Simulation summary

Crystal  Space group  System  Functional  Remark  Mean atomic volume [Å^3/atom]  observed
rhombohedral Hf$_2$CrMn$_3$  R-3m  (10-10)-plane biaxial strain: -1.2%  PET-OMat-S (machine-learned potential)  -  14.2  -
Cs2HgSe2  C2/m  -  PBEsol  -  42.1  Cs2HgSe2 (Pbam): volume = 39.83 Å³/atom (100 K, diffraction)
monoclinic K$_2$CO$_3$  P2$_1$/m  -  PBEsol  -  16.5  K2CO3 (P21/c): volume = 15.71 Å³/atom (diffraction)
Rn  Fm-3m  started as fcc  r2SCAN+D3(BJ)  -  66.2  -
monoclinic PdCo$_2$Sn$_4$  C2/m  (100)-plane biaxial strain: +1.6%  HSE06  -  18.6  -
rhombohedral Sc$_3$VIr$_4$  R-3m  -  SevenNet-0 (machine-learned potential)  -  16.1  -
Cu3Al  P63/mmc  -2.25% biaxial strain in the (10-10) plane  PET-MAD-S 1.6 (machine-learned potential)  -  11.7  -
rhombohedral Sc$_4$Ir$_3$  R-3m  uniaxial strain ε = +0.5% along [11-20]  PET-OMat-S (machine-learned potential)  -  18.9  -
monoclinic MnAlB  C2/m  (001)-plane biaxial strain: +1.2%  PET-OMat-S (machine-learned potential)  -  10.6  -
orthorhombic ordered Cd$_{0.75}$Hg$_{0.25}$Te  Pmm2  -  PET-OMat-S (machine-learned potential)  -  36.5  -
hexagonal La$_3$Pt$_2$CuIn$_3$  P-62m  -  r2SCAN+D3(BJ)-ATM  -  23.5  -
orthorhombic K$_4$Li$_2$AlGaP$_4$  I222  at 8 GPa  HSE06  -  19.5  -
Ti2WCu6  P6/mmm  -  optB88-vdW  -  13.1  -
rhombohedral Sc$_4$Pd$_2$AgIn  R-3m  (11-20)-plane biaxial strain: +0.5%  PBEsol  -  19.1  -
Cl3F  Cmc21  -  rev-vdW-DF2  -  23.1  -
trigonal Mg$_3$Hg$_3$S$_4$Se$_2$  P3m1  -  r2SCAN  -  25.5  -
TaV3Co4Ge4  Pm  -  PBEsol  -  12.8  -
zinc blende BeS  -  (001)-plane biaxial strain: -2%  HSE06  -  13.9  -
VIr4Fe3  I4/mmm  -  r2SCAN  not the ground state; doubtful  13.5  -
monoclinic OsGaO$_4$  P2$_1$/c  (100)-plane biaxial strain: -1%  PET-MAD-S 1.6 (machine-learned potential)  -  10.3  -
orthorhombic Ti$_3$Pd$_3$GeSi$_2$  Imm2  -  PBEsol  -  16.6  -
tetragonal Au$_3$AgIn$_3$Sb$_2$  I-4m2  (110)-plane biaxial strain: -1%  PET-OMAD-S (machine-learned potential)  -  23.3  -
trigonal Re$_2$MoSe$_4$Te$_2$  P3m1  -  r2SCAN+rVV10  -  23.3  -
orthorhombic CdHg$_3$STe$_3$  Pmm2  -  PET-OMAD-S (machine-learned potential)  -  31.9  -
tetragonal Na$_2$SnCl$_4$I$_2$  I4/mmm  -  r2SCAN  -  31.2  -
monoclinic Ta$_2$Nb$_2$CN$_3$  Cm  uniaxial strain ε = -2% along [100]  r2SCAN  -  10.6  -
hexagonal TaTiSi  P-62m  -  OFR2  -  15.5  -
LuNb2Al4  I4/mmm  +2% biaxial strain in the (001) plane  r2SCAN+SOC  -  18.6  -
cubic ScPd$_2$Sb  Fm-3m  -  HSE06  -  17.6  -
trigonal WSn$_3$S$_2$Se$_6$  P3m1  -  r2SCAN+rVV10  -  24.2  -
tetragonal Mg$_5$NiIn  P4/mmm  -  PBEsol  -  20.2  -
tetragonal C$_4$H$_8$I$_4$Sn  P-42$_1$c  (110)-plane biaxial strain: +1%  rVV10  -  18.6  unstrained C4H8I4Sn (P-421c): volume = 19.25 Å³/atom (298 K, diffraction)